Cd5OTe4 in I-4m2 was studied in MACE-MPA-0 (machine-learned potential), where its cell volume per atom equals 31 A^3/atom. NbO8VY2 in I-4m2 (+0.5% isotropic strain within the (110) plane) was studied in HSE06, where its unit-cell parameter a equals 7.174 Å, its c-axis length equals 6.493 Å, its mass per unit volume equals 4.469 g/cc, its mean distance to the closest neighbouring atom equals 1.855 Å, its distance from niobium to the closest atom in its first coordination shell equals 1.831 Å and its largest Nb–ligand distance in the first coordination shell equals 1.831 Å. An atomically thin sheet of SbScSe3 was studied in PBEsol, where its lowest q = 0 optical phonon frequency ν_opt (minus sign if imaginary) equals 58.19 cm-1. Within SCAN+rVV10, O6SrTaYZn in F-43m is found to have a formation enthalpy of -3.0 eV per atom. CSi7 in P-4m2 (+3% uniaxial strain parallel to [110]) was studied in GFN1-xTB (tight binding), where its cell volume per atom equals 19 A^3/atom. ordered Hg0.25Zn0.75S in P3m1 (+1% isotropic strain within the (0001) plane) was studied in Stillinger-Weber (force field), where its cell volume per atom equals 21 A^3/atom. Within WC, KNbO3 in Pm-3m (at 4 GPa) (remark: doubtful) is found to have a hole effective mass (harmonic mean over directions) of 1.438 m_e. Within r2SCAN, O6Sc2SrTi in P4/mmm (constrained to the SrSc2HfO6 lattice) is found to have a theoretical band-gap energy of 0.3 eV. CNb5Sn3 in P6_3/mcm was studied in PBEsol, where its density of electronic states g(E) within roughly 0.4 eV on either side of the Fermi level equals 0.590 states/eV per atom. C6H14O5 in C2 (at 3 GPa) was studied in HLE16, where its theoretical band-gap energy equals 7.8 eV. Fe4Ni3Pt in C2 was studied in PBEsol, where its cell volume per atom equals 12 A^3/atom. Within r2SCAN, HfZrTi2V2Ru2 in P-4m2 (remark: not the ground state; doubtful) is found to have a C44 of 65.88 GPa, a VRH Poisson's ratio of 0.295, a longitudinal sound velocity v_l (polycrystalline) of 5.501 km s⁻¹, a transverse wave speed c_T in a polycrystalline solid of 2.965 km s⁻¹ and a Debye temperature (elastic) of 386.9 K. Within r2SCAN, Fe14AlGa in Cmmm is found to have a density of electronic states g(E) within roughly 0.4 eV on either side of the Fermi level of 0.623 states/eV per atom, a DOS spin polarization near E_F of -42.23 % and a maximum local spin moment of 2.847 μB. Within ωB97X, strontium hexafluorozirconate in Fm-3m is found to have a theoretical band-gap energy of 14.2 eV. Experimentally, Mg2SiO4 (forsterite, Pnma) has a band gap of 8.8 eV (298 K, approximate value). Within evGW0@r2SCAN, wadsleyite (Mg2SiO4) in Imma is found to have a theoretical band-gap energy of 8.1 eV. Ti2Mo2C3N in R-3m was studied in HSE06, where its formation enthalpy equals -0.7 eV per atom. C4Hf2VW in C2/m was studied in LDA (VWN), where its density of electronic states g(E) within roughly 0.2 eV on either side of the Fermi level equals 0.374 states/eV per atom. Within PBEsol, ordered SrSe0.8Te0.2 in I4/m (remark: doubtful) is found to have a conduction-band effective mass of 0.38 m_e. IrRhSi2 in P2_1/m (-0.5% isotropic strain within the (010) plane) was studied in PBEsol (remark: doubtful: the average over energy may be far from the value at the Fermi level itself, and can even change the other way), where its density of electronic states g(E) within roughly 0.2 eV on either side of the Fermi level equals 0.350 states/eV per atom. CuAu-type In0.5Ga0.5P was studied in PBEsol, where its cell volume per atom equals 23 A^3/atom. In the lab, Co2FeGa (Fm-3m) at ambient pressure shows a volume of 11.80 Å³/atom (diffraction). Co2FeGa in Fm-3m (at 6 gigapascals) was studied in LDA, where its cell volume per atom equals 11 A^3/atom. Experiment gives MnS (Fm-3m) a Debye temperature of 299 K (diffraction, divalent-ion scattering factors, X-ray Debye-Waller factors). Within PET-OMat-S (machine-learned potential), MnS in I-4m2 (remark: doubtful) is found to have a Voigt–Reuss–Hill shear modulus of 16.96 GPa, a modulus of elasticity (Hill average) of 46.21 GPa, a VRH Poisson's ratio of 0.362, a longitudinal sound velocity v_l (polycrystalline) of 4.960 km s⁻¹, a transverse wave speed c_T in a polycrystalline solid of 2.304 km s⁻¹ and a Debye temperature (elastic) of 273.2 K. Ba3Sn4Zn2 in C2/m (-1% isotropic strain within the (001) plane) was studied in r2SCAN, where its unit-cell parameter a equals 12.99 Å, its b lattice parameter equals 4.673 Å, its c-axis length equals 9.653 Å, its mass per unit volume equals 5.799 g/cc, its mean distance to the closest neighbouring atom equals 2.955 Å and its distance from tin to the closest atom in its first coordination shell equals 2.622 Å. Within HLE17, CaPdCl6 in R-3m is found to have a hole effective mass (harmonic mean over directions) of 3.421 m_e. Within HSE06, AlNbPd2 in P4/mmm is found to have a theoretical band-gap energy of 0.0 eV. RuN3O3Br in P63mc (on the lattice of FeN3O3Br) was studied in PBEsol, where its theoretical smallest direct gap equals 1.071 eV. Within LDA, BaLi2GeS4 in I-4 (remark: doubtful: it includes the strain energy of another functional's geometry) is found to have an energy relative to the ordered I-42m structure of 203.8 meV atom⁻¹. Within SCAN, Al6BGaN8 in P3m1 (constrained to the InAl6BN8 lattice) is found to have a conduction-band effective mass of 0.31 m_e. CuO3Sc in R-3c was studied in PBEsol, where its lowest q = 0 optical phonon frequency ν_opt (minus sign if imaginary) equals -196.5 cm-1. C14N2H6SeS in P1 was studied in rVV10, where its cell volume per atom equals 11 A^3/atom. GeLi2RaSe4 in I-42m (-0.8% uniaxial strain parallel to [100]) was studied in r2SCAN, where its cell volume per atom equals 27 A^3/atom. ordered Mg0.75Zn0.25O in Cmmm (constrained to the Mg3MnO4 lattice) was studied in r2SCAN, where its bulk modulus K equals 151 GPa.